Simulation summary

## W2IrC (R-3m, No. 166)
a learned potential, on a structure that the potential relaxed and DFT didn't results
MLIP-relaxed volume (no DFT relaxation): 12.93 Å3/atom
E_f (MLIP energy and geometry, not DFT-relaxed): 0.067 eV atom⁻¹
energy relative to competing phases from a machine-learning potential, on a geometry optimized with the potential but not with DFT: 319 meV/atom

## Mo2SiO7 (P42/mcm)
a learned potential, on a structure that the potential relaxed and DFT didn't results
MLIP-relaxed volume (no DFT relaxation): 18.58 Å3/atom
E_f (MLIP energy and geometry, not DFT-relaxed): -2.137 eV atom⁻¹
energy relative to competing phases from a machine-learning potential, on a geometry optimized with the potential but not with DFT: 212 meV/atom

## RhTe2 (C2/m, No. 12)
a learned potential, on a structure that the potential relaxed and DFT didn't results
MLIP-relaxed volume (no DFT relaxation): 23.26 Å3/atom
E_f (MLIP energy and geometry, not DFT-relaxed): -0.475 eV atom⁻¹
energy relative to competing phases from a machine-learning potential, on a geometry optimized with the potential but not with DFT: -32 meV/atom
experiment: RhTe2 (Pa-3): volume 22.27 Å³/atom (diffraction)

## BiInSe2 (R-3m, No. 166)
a learned potential, on a structure that the potential relaxed and DFT didn't results
MLIP-relaxed volume (no DFT relaxation): 27.30 Å3/atom
E_f (MLIP energy and geometry, not DFT-relaxed): -0.372 eV atom⁻¹
energy relative to competing phases from a machine-learning potential, on a geometry optimized with the potential but not with DFT: 125 meV/atom

## KAl2TaO6 (C2/m, No. 12)
a learned potential, on a structure that the potential relaxed and DFT didn't results
MLIP-relaxed volume (no DFT relaxation): 10.78 Å3/atom
E_f (MLIP energy and geometry, not DFT-relaxed): -3.171 eV atom⁻¹
energy relative to competing phases from a machine-learning potential, on a geometry optimized with the potential but not with DFT: 47 meV/atom

## SrHg2Te2O7 (C2, No. 5)
a learned potential, on a structure that the potential relaxed and DFT didn't results
MLIP-relaxed volume (no DFT relaxation): 19.27 Å3/atom
E_f (MLIP energy and geometry, not DFT-relaxed): -1.276 eV atom⁻¹
energy relative to competing phases from a machine-learning potential, on a geometry optimized with the potential but not with DFT: 131 meV/atom

## AlHC2O6 (P1, No. 1)
a learned potential, on a structure that the potential relaxed and DFT didn't results
MLIP-relaxed volume (no DFT relaxation): 8.94 Å3/atom
E_f (MLIP energy and geometry, not DFT-relaxed): -1.881 eV atom⁻¹
energy relative to competing phases from a machine-learning potential, on a geometry optimized with the potential but not with DFT: 61 meV/atom

## BaPt2Si (I-42d)
a learned potential, on a structure that the potential relaxed and DFT didn't results
MLIP-relaxed volume (no DFT relaxation): 23.72 Å3/atom
E_f (MLIP energy and geometry, not DFT-relaxed): -0.468 eV atom⁻¹
energy relative to competing phases from a machine-learning potential, on a geometry optimized with the potential but not with DFT: 394 meV/atom

## BaZnSbTe4 (C2/m, No. 12)
a learned potential, on a structure that the potential relaxed and DFT didn't results
MLIP-relaxed volume (no DFT relaxation): 35.74 Å3/atom
E_f (MLIP energy and geometry, not DFT-relaxed): -0.758 eV atom⁻¹
energy relative to competing phases from a machine-learning potential, on a geometry optimized with the potential but not with DFT: 66 meV/atom

## MgCo2Ge (P63/mmc, No. 194)
a learned potential, on a structure that the potential relaxed and DFT didn't results
MLIP-relaxed volume (no DFT relaxation): 13.77 Å3/atom
E_f (MLIP energy and geometry, not DFT-relaxed): -0.086 eV atom⁻¹
energy relative to competing phases from a machine-learning potential, on a geometry optimized with the potential but not with DFT: 140 meV/atom

## FeF3 (P4132, No. 213)
a learned potential, on a structure that the potential relaxed and DFT didn't results
MLIP-relaxed volume (no DFT relaxation): 14.25 Å3/atom
E_f (MLIP energy and geometry, not DFT-relaxed): -2.473 eV atom⁻¹
energy relative to competing phases from a machine-learning potential, on a geometry optimized with the potential but not with DFT: 125 meV/atom
experiment: FeF3 (D0_12, R-3c): formation enthalpy -1041.8 kJ/mol (298 K); FeF3 (R-3c): volume 12.98 Å³/atom (diffraction)

## Cr3PdP4 (Pm, No. 6)
a learned potential, on a structure that the potential relaxed and DFT didn't results
MLIP-relaxed volume (no DFT relaxation): 12.89 Å3/atom
E_f (MLIP energy and geometry, not DFT-relaxed): -0.473 eV atom⁻¹
energy relative to competing phases from a machine-learning potential, on a geometry optimized with the potential but not with DFT: 54 meV/atom

## BiAlTe3 (Cm, No. 8)
a learned potential, on a structure that the potential relaxed and DFT didn't results
MLIP-relaxed volume (no DFT relaxation): 33.54 Å3/atom
E_f (MLIP energy and geometry, not DFT-relaxed): -0.314 eV atom⁻¹
energy relative to competing phases from a machine-learning potential, on a geometry optimized with the potential but not with DFT: 67 meV/atom

## Ti4CN2F2 (C2/m, No. 12)
a learned potential, on a structure that the potential relaxed and DFT didn't results
MLIP-relaxed volume (no DFT relaxation): 10.84 Å3/atom
E_f (MLIP energy and geometry, not DFT-relaxed): -1.947 eV atom⁻¹
energy relative to competing phases from a machine-learning potential, on a geometry optimized with the potential but not with DFT: 164 meV/atom

## Pd2SiS4 (P4/nmm, No. 129)
a learned potential, on a structure that the potential relaxed and DFT didn't results
MLIP-relaxed volume (no DFT relaxation): 19.95 Å3/atom
E_f (MLIP energy and geometry, not DFT-relaxed): -0.526 eV atom⁻¹
energy relative to competing phases from a machine-learning potential, on a geometry optimized with the potential but not with DFT: 68 meV/atom

## Ti2NiB3 (Pmmm, No. 47)
a learned potential, on a structure that the potential relaxed and DFT didn't results
MLIP-relaxed volume (no DFT relaxation): 9.44 Å3/atom
E_f (MLIP energy and geometry, not DFT-relaxed): -0.867 eV atom⁻¹
energy relative to competing phases from a machine-learning potential, on a geometry optimized with the potential but not with DFT: 24 meV/atom